According to DFT-PBEsol, intermetallic Co2Pt3Ni3 in Pmmm, orthorhombic has a D_calc of 14.84 g/cm3, an average nearest-neighbour interatomic distance of 2.541 Å, a cell length a of 3.603 Å, a lattice parameter b of 3.699 Å, a c-axis length of 7.382 Å and a Co-site bond length averaged over the 12 nearest neighbours of 2.591 Å.

At the DFT-PBEsol level, Mo6PtNi in P4/mmm shows a D_calc of 11.82 g/cm3, an average nearest-neighbour interatomic distance of 2.708 Å, a cell length a of 3.889 Å, a c-axis length of 7.704 Å and an average distance from the Mo site to the atoms in its nearest-neighbour shell of 2.824 Å.

At the DFT (r2SCAN) level, intermetallic AgCo2Al3 in P2/m, monoclinic shows a D_calc of 6.484 g/cm3, an average nearest-neighbour interatomic distance of 2.454 Å, a cell length a of 4.271 Å, a lattice parameter b of 2.835 Å, a c-axis length of 6.513 Å and a lattice angle β of the conventional cell of 95.02 °.

According to DFT-PBEsol, magnesium manganese oxide (MgMn4O8) in R-3m, rhombohedral has a D_calc of 4.608 g/cm3, an average nearest-neighbour interatomic distance of 1.923 Å, a cell length a of 5.593 Å, a c-axis length of 14.85 Å and a Mg-site bond length averaged over the 6 nearest neighbours of 2.126 Å.

At the DFT-PBE level, V8Al2C3N3 in P3m1, trigonal shows a D_calc of 5.338 g/cm3, an average nearest-neighbour interatomic distance of 2.112 Å, a cell length a of 2.925 Å, a c-axis length of 22.66 Å and an average distance from the V site to the atoms in its nearest-neighbour shell of 2.046 Å.

At the DFT-PBEsol level, Cd4Te3Se in Pm-3m, cubic shows a D_calc of 7.278 g/cm3, an average nearest-neighbour interatomic distance of 2.962 Å, a cell length a of 5.924 Å and a Cd-site bond length averaged over the 6 nearest neighbours of 2.962 Å.

According to DFT-PBE, Ba2HfTiO6 in Fm-3m has a D_calc of 7.169 g/cm3, an average nearest-neighbour interatomic distance of 2.194 Å, a cell length a of 8.209 Å and a Hf-site bond length averaged over the 6 nearest neighbours of 2.099 Å.

According to DFT-PBE, sodium scandium manganese oxide (NaScMn2O6) in I-42m, tetragonal (remark: not the ground state) has a D_calc of 4.549 g/cm3, an average nearest-neighbour interatomic distance of 1.975 Å, a cell length a of 5.137 Å, a c-axis length of 7.574 Å and a Mn-site bond length averaged over the 6 nearest neighbours of 1.897 Å.

At the DFT-PBE level, VTi2GeSi5 in I4mm shows a D_calc of 4.686 g/cm3, an average nearest-neighbour interatomic distance of 2.627 Å, a cell length a of 3.211 Å, a c-axis length of 24.73 Å and a Ti-site bond length averaged over the 10 nearest neighbours of 2.700 Å.

At the DFT-PBEsol level, strontium magnesium tungstate (Sr2MgWO6) in Fm-3m, cubic shows a D_calc of 6.456 g/cm3, an average nearest-neighbour interatomic distance of 2.105 Å, a cell length a of 7.901 Å and a Mg-site bond length averaged over the 6 nearest neighbours of 2.032 Å.

At the DFT-PBEsol level, MgGeZn2O4 in Cm, monoclinic shows a D_calc of 4.948 g/cm3, an average nearest-neighbour interatomic distance of 1.939 Å, a cell length a of 11.86 Å, a lattice parameter b of 3.269 Å, a c-axis length of 5.529 Å and a lattice angle β of the conventional cell of 114.0 °.

According to DFT-PBE, fcc elemental silver has a D_calc of 10.03 g/cm3, an average nearest-neighbour interatomic distance of 2.934 Å, a cell length a of 4.149 Å and an Ag-site bond length averaged over the 12 nearest neighbours of 2.934 Å. Measurements on Ag (Fm-3m) find a density of 10.5 g/cm³ (cubic close-packed) and a = 4.085 Å (fcc).

According to DFT-PBEsol, Zn2Hg4S3Te3 in P3m1, trigonal has a D_calc of 7.066 g/cm3, an average nearest-neighbour interatomic distance of 2.568 Å, a cell length a of 4.247 Å, a c-axis length of 21.25 Å and a Zn-site bond length averaged over the 4 nearest neighbours of 2.505 Å.

According to DFT-PBE, potassium titanium hydride (KTiH3) in Pm-3m, cubic (remark: not the ground state) has a D_calc of 2.357 g/cm3, an average nearest-neighbour interatomic distance of 2.159 Å, a cell length a of 3.988 Å and a Ti-site bond length averaged over the 6 nearest neighbours of 1.994 Å.

At the DFT (r2SCAN) level, HLuO2 in Pmn21, orthorhombic shows a D_calc of 7.943 g/cm3, an average nearest-neighbour interatomic distance of 1.462 Å, a cell length a of 3.391 Å, a lattice parameter b of 4.782 Å, a c-axis length of 5.363 Å and a Lu-site bond length averaged over the 6 nearest neighbours of 2.246 Å.

According to DFT-PBE, Ba2TiMoO6 in Fm-3m has a D_calc of 6.410 g/cm3, an average nearest-neighbour interatomic distance of 2.191 Å, a cell length a of 8.109 Å and a Ba-site bond length averaged over the 12 nearest neighbours of 2.867 Å.

At the DFT-PBEsol level, hafnium vanadium nitride (HfVN2) in P4/mmm, tetragonal shows a D_calc of 10.54 g/cm3, an average nearest-neighbour interatomic distance of 2.163 Å, a cell length a of 3.059 Å, a c-axis length of 4.334 Å and a V-site bond length averaged over the 6 nearest neighbours of 2.164 Å.

At the DFT-PBEsol level, magnesium titanium tin oxide (Mg4TiSnO8) in P2/m, monoclinic shows a D_calc of 4.362 g/cm3, an average nearest-neighbour interatomic distance of 2.006 Å, a cell length a of 5.134 Å, a lattice parameter b of 3.005 Å, a c-axis length of 9.668 Å and a lattice angle β of the conventional cell of 90.17 °.

At the DFT (LDA) level, rutile niobium dioxide shows a D_calc of 6.052 g/cm3, an average nearest-neighbour interatomic distance of 1.999 Å, a cell length a of 4.886 Å, a c-axis length of 2.871 Å and a Nb-site bond length averaged over the 6 nearest neighbours of 2.030 Å. Experimentally, it has a density of 5.9 g/cm³ (rutile type) and a = 4.84 Å (rutile).

At the DFT (r2SCAN) level, intermetallic NiInSn2 in P-6m2, hexagonal shows a D_calc of 7.611 g/cm3, an average nearest-neighbour interatomic distance of 2.676 Å, a cell length a of 4.237 Å, a c-axis length of 11.53 Å and a Ni-site bond length averaged over the 8 nearest neighbours of 2.655 Å.

At the rev-vdW-DF2 level, Hf2TaSe6 in P-3m1 shows a D_calc of 7.862 g/cm3, an average nearest-neighbour interatomic distance of 2.649 Å, a cell length a of 3.649 Å, a c-axis length of 18.53 Å and a Ta-site bond length averaged over the 6 nearest neighbours of 2.637 Å.

At the rev-vdW-DF2 level, SnReS4 in P2/m shows a D_calc of 5.972 g/cm3, an average nearest-neighbour interatomic distance of 2.426 Å, a cell length a of 5.425 Å, a lattice parameter b of 3.386 Å, a c-axis length of 6.568 Å and a lattice angle β of the conventional cell of 93.21 °.

At the DFT-PBE level, MgO in R-3m shows a D_calc of 3.465 g/cm3, an average nearest-neighbour interatomic distance of 2.124 Å, a cell length a of 2.991 Å, a c-axis length of 59.83 Å and a shortest Mg nearest-neighbor distance of 2.117 Å. Measurements on MgO (periclase, cubic, Fm-3m) find a density of 3.6 g/cm³.

At the DFT-PBE level, Zn4SSe2Te in Pm, monoclinic shows a D_calc of 4.980 g/cm3, an average nearest-neighbour interatomic distance of 2.445 Å, a cell length a of 6.693 Å, a lattice parameter b of 4.085 Å, a c-axis length of 7.063 Å and a lattice angle β of the conventional cell of 90.01 °.

At the rev-vdW-DF2 level, BaSnO2 in P4mm shows a D_calc of 6.472 g/cm3, an average nearest-neighbour interatomic distance of 2.354 Å, a cell length a of 4.318 Å, a c-axis length of 3.964 Å and a Ba-site bond length averaged over the 4 nearest neighbours of 2.690 Å.

At the DFT-PBEsol level, cubic lithium bismuthide shows a D_calc of 5.133 g/cm3, an average nearest-neighbour interatomic distance of 2.890 Å, a cell length a of 6.675 Å and a Bi-site bond length averaged over the 8 nearest neighbours of 2.890 Å. When Li3Bi (Fm-3m) is measured, the density is 5.03 g/cm³ (X-ray density) and a = 6.71 Å (DO_3).

According to DFT-PBE, ZnMnTe2 in R3m (remark: not the ground state) has a D_calc of 5.060 g/cm3, an average nearest-neighbour interatomic distance of 2.700 Å, a cell length a of 4.434 Å, a c-axis length of 21.72 Å and a Zn-site bond length averaged over the 4 nearest neighbours of 2.699 Å.

At the DFT-PBEsol level, zirconium cobalt silicide (ZrCoSi4) in Amm2, orthorhombic shows a D_calc of 5.219 g/cm3, an average nearest-neighbour interatomic distance of 2.455 Å, a cell length a of 3.675 Å, a lattice parameter b of 3.537 Å, a c-axis length of 12.85 Å and a Co-site bond length averaged over the 10 nearest neighbours of 2.515 Å.

According to DFT-PBEsol, lithium chromium molybdenum nitride (Li12CrMoN8) in P-4m2, tetragonal has a D_calc of 2.767 g/cm3, an average nearest-neighbour interatomic distance of 1.933 Å, a cell length a of 6.517 Å, a c-axis length of 4.849 Å and a Cr-site bond length averaged over the 4 nearest neighbours of 1.755 Å.

According to DFT-PBEsol, lead zinc sulfide (PbZnS2) in R-3m, rhombohedral has a D_calc of 6.891 g/cm3, an average nearest-neighbour interatomic distance of 2.651 Å, a cell length a of 3.818 Å, a c-axis length of 19.28 Å and a Zn-site bond length averaged over the 6 nearest neighbours of 2.564 Å.

According to DFT-PBE, FeAg in R-3m has a D_calc of 9.009 g/cm3, an average nearest-neighbour interatomic distance of 2.745 Å, a cell length a of 2.745 Å, a c-axis length of 13.87 Å and a Fe-site bond length averaged over the 12 nearest neighbours of 2.774 Å.

According to DFT-PBEsol, HZO (HfZrO4) in P-421m, tetragonal has a D_calc of 7.369 g/cm3, an average nearest-neighbour interatomic distance of 2.079 Å, a cell length a of 4.832 Å, a c-axis length of 6.442 Å and a Zr-site bond length averaged over the 6 nearest neighbours of 2.098 Å.